Simulation summary

CO2 [Cmce], at 2 GPa by DFT-LDA → calculated VBM–CBM gap 5.86 eV
Ba₂SrCu₃As₃ [R32], uniaxial strain ε = -0.5% along [11-20] by r2SCAN meta-GGA → calculated VBM–CBM gap 0.00 eV
Sc₂TiO₃ [P-3m1] by MACE-MPA-0 (machine-learned potential) → ΔE_f -2.87 eV/atom
C4H6I2N2Zn [Cmcm], at 0.5 GPa by rVV10 (remark: without LO-TO splitting) → highest Γ-point phonon frequency 3061 cm-1
ReMoTe₄, sheet by DFT (PBEsol) → work function φ 4.36 eV
ilmenite-type MgGeO₃, uniaxial strain ε = -1% along [0001] by HSE06 hybrid DFT → calculated lowest direct bandgap 6.126 eV, directionally averaged hole effective mass (harmonic mean) 1.864 mₑ, energy relative to the unstrained structure 0.987 meV/atom, σ (uniaxial, tension positive) -2.917 GPa; vs lab value: unstrained MgGeO3 (Pbca): optical gap = 5.68 eV (polycrystal, 295 K, diffuse reflectance)
RuNi₃SiGe [P-6m2] by HSE06 hybrid DFT → calculated VBM–CBM gap 0.00 eV
Ge2Cu3ZnO6 [P4mm] by HSE06 hybrid DFT (remark: doubtful: it includes the strain energy of another functional's geometry) → ΔE_f -0.71 eV/atom
D019 V₃Sn by HISS → mean atomic volume 15.1 Å³ per atom; vs lab value: volume = 15.99 Å³/atom (diffraction)
PdSe2Br6 [P-1] by SCAN+rVV10 → calculated lowest direct bandgap 1.530 eV
Pb₂Li₂STeF₂ [P4mm] by GLLB-SC → calculated VBM–CBM gap 2.09 eV
Sc₆N [P-31m], keeping the Sc₆O lattice by r2SCAN meta-GGA → mean nearest-neighbor separation 2.221 Å, mean distance d_avg of the 6 nearest atoms from the N site 2.221 Å
Nb₇Ti [I4/mmm] by DFT (PBEsol) → average DOS within approximately ±0.2 eV of the Fermi level 1.628 states/eV per atom, arithmetic mean of the Voigt and Reuss shear moduli 26.57 GPa, modulus of elasticity (Hill average) 75.82 GPa, second-order elastic constant C11 209.9 GPa, second-order elastic constant C12 173.4 GPa, second-order elastic constant C13 135.2 GPa
1T-VTe₂, ε_biax = -1.5% in the (0001) plane by rev-vdW-DF2 → energy relative to the unstrained structure 2.070 meV/atom, ⟨σ_∥⟩ (tension positive) -0.892 GPa
Se [R-3m], at 8 GPa by SCAN+rVV10 → calculated VBM–CBM gap 0.00 eV; vs lab value: Se (trigonal) at ambient pressure: band gap = 1.8 eV (300 K, direct)
alpha-SrSiO₃ [C2/c], uniaxial strain ε = -1.2% along [010] by r2SCAN meta-GGA → energy relative to the unstrained structure 0.655 meV/atom, σ (uniaxial, tension positive) -1.007 GPa
Ca₂Ga₂O₅ [Ima2], uniaxial strain ε = +2.4% along [010] by r2SCAN meta-GGA → absorption edge at α = 10 μm⁻¹ 4.860 eV, reflectivity R(λ = 589 nm) 10.19 %, real part of the complex refractive index at 589 nm 1.938, imaginary refractive index (589 nm) 0.000, real part of the complex refractive index at 193 nm 2.351, imaginary refractive index (193 nm) 0.435
Co₅Al₄Ge [P4/mmm], spin polarization neglected by DFT (PBEsol) → average DOS within approximately ±0.4 eV of the Fermi level 0.632 states/eV per atom, E − E(FM start) 7.27 meV per Co atom
Cr₂O [Pbcn] by DFT-LDA → average DOS within approximately ±0.4 eV of the Fermi level 1.067 states/eV per atom
RuIrCo [P3m1], external pressure of 8 GPa by DFT (PBEsol) → lattice parameter a 2.645 Å, c-axis length 12.31 Å, mass per unit volume 15.68 g/cm^3, mean nearest-neighbor separation 2.533 Å, shortest Ru–neighbor distance in the first coordination shell 2.499 Å, longest Ru bond length in the first coordination shell 2.652 Å
In₂Al₃As₃Sb₂ [Imm2] by DFT (PBEsol) → B_0 58 GPa
Hf₃GeO [Cmcm] by r2SCAN+rVV10 → average DOS within approximately ±0.2 eV of the Fermi level 0.272 states/eV per atom
Nb₆CrOsRu₄ [Immm] by PET-OMat-S (machine-learned potential) → mean atomic volume 15.9 Å³ per atom
Ga₂PAs [Cm] by BLYP → calculated lowest direct bandgap 0.977 eV; vs lab value: GaP0.5As0.5 (alloy, F-43m): smallest direct gap = 2.04 eV (polycrystal, 1e+17 carriers per cm³, 300 K, electroreflectance)